Computed values

With DFT (PBEsol), we obtain for Cu substituting for Fe (CuFe) (site 1 of 2) in Fe2CoNiB4 (Pm) (dopant: Cu, 12.5%) a unit-cell parameter a of 3.927 Å, a b of 3.031 Å, a cell parameter along the c axis of 5.161 Å, a mean distance between the dopant and its 7 nearest neighbours of 2.166 Å and a change in average atomic volume of 0.264 %.

Calculations on Fe substituting for Ti (FeTi) in SrCaTi2O6 (Cmcm) (dopant: Fe, 25%) with DFT (PBEsol) yield a unit-cell parameter a of 7.618 Å, a b of 7.643 Å, a cell parameter along the c axis of 7.654 Å, a mean distance between the dopant and its 6 nearest neighbours of 1.885 Å and a change in average atomic volume of -2.746 %.

Calculations on Ga3PAs2 (P3m1) with DFT (PBEsol) yield a unit-cell parameter a of 3.949 Å, a cell parameter along the c axis of 9.673 Å, a mass per unit volume of 4.956 g cm⁻³, an average nearest-neighbor distance of 2.400 Å and a smallest interatomic separation of 2.356 Å.

With DFT (r2SCAN), we obtain for Ni substituting for Li (NiLi) in lithium hydride (Fm-3m) (dopant: Ni, 6.25%) (remark: doubtful) a unit-cell parameter a of 3.953 Å and a change in average atomic volume of -2.547 %.

Calculations on Co substituting for Ni (CoNi) in NbNiSi (F-43m) (dopant: Co, 25%) with DFT-LDA yield a unit-cell parameter a of 5.569 Å, a mean distance between the dopant and its 8 nearest neighbours of 2.399 Å and a change in average atomic volume of -0.513 %.

Calculations on MgZnO2 (Cm) (biaxially strained by -2% in the (10-10) plane ({211} in cubic notation)) with DFT (PBE) yield a unit-cell parameter a of 5.776 Å, a b of 3.205 Å and a cell parameter along the c axis of 5.586 Å.

With DFT (PBEsol), we obtain for Zn substituting for Al (ZnAl) in SrAl2Si2 (P-3m1) (1 in every 12 substituted) a unit-cell parameter a of 4.166 Å, a cell parameter along the c axis of 7.363 Å, a mean distance between the dopant and its 4 nearest neighbours of 2.537 Å and a change in average atomic volume of -0.101 %.

With DFT (PBE), we obtain for P substituting for Ge (PGe) (next to 4 Ge) in SiGe7 (P-43m) (1 in every 56 substituted) a unit-cell parameter a of 5.723 Å, a mean distance between the dopant and its 4 nearest neighbours of 2.458 Å and a change in average atomic volume of 0.086 %.

Calculations on Sb substituting for Sn (site 1 of 2) in SnSiC2 (P3m1) (1 in 8) with DFT (PBE) yield a unit-cell parameter a of 3.348 Å, a cell parameter along the c axis of 11.00 Å, a mean distance between the dopant and its 4 nearest neighbours of 2.106 Å and a change in average atomic volume of -0.112 %.

Calculations on L12 Pt3Mn with DFT (PBE) yield a unit-cell parameter a of 3.928 Å, a mass per unit volume of 17.54 g cm⁻³, an average nearest-neighbor distance of 2.777 Å and a smallest interatomic separation of 2.777 Å. In the lab, it shows a = 3.897 Å (diffraction).

With DFT (r2SCAN), we obtain for Ta substituting for Zr in ZrSe2 (P21/c) (25% Ta) a unit-cell parameter a of 6.374 Å, a b of 6.691 Å, a cell parameter along the c axis of 6.580 Å, a mean distance between the dopant and its 7 nearest neighbours of 2.671 Å and a change in average atomic volume of -3.110 %.

With DFT (PBEsol), we obtain for As substituting for O (AsO) (site 4 of 4) in BST50 (Pm) (1 in every 18 substituted) a unit-cell parameter a of 3.896 Å, a b of 8.565 Å, a cell parameter along the c axis of 4.011 Å, a mean distance between the dopant and its 2 nearest neighbours of 2.462 Å and a change in average atomic volume of 9.112 %.

Calculations on Al substituting for Cd (AlCd) (site 3 of 3) in Th8Cd3Cu (P422) (1 in every 6 substituted) with DFT (r2SCAN) yield a unit-cell parameter a of 7.819 Å, a cell parameter along the c axis of 5.588 Å, a mean distance between the dopant and its 2 nearest neighbours of 2.759 Å and a change in average atomic volume of -0.675 %.

Calculations on Si substituting for Ga (SiGa) in In3GaSe3S (P3m1) (1 in every 4 substituted) with PBE+D3(BJ) yield a unit-cell parameter a of 3.934 Å, a cell parameter along the c axis of 16.41 Å, a mean distance between the dopant and its 4 nearest neighbours of 2.449 Å and a change in average atomic volume of -0.188 %.

With DFT (r2SCAN), we obtain for Fe substituting for Be (FeBe) in NaBeAs (P6_3/mmc) (1 in every 8 substituted) a unit-cell parameter a of 3.859 Å, a cell parameter along the c axis of 8.936 Å, a mean distance between the dopant and its 3 nearest neighbours of 2.335 Å and a change in average atomic volume of 3.065 %.

Calculations on SnSi3C2Ge2 (R3m) with DFT (PBEsol) yield a unit-cell parameter a of 3.602 Å and a cell parameter along the c axis of 35.98 Å.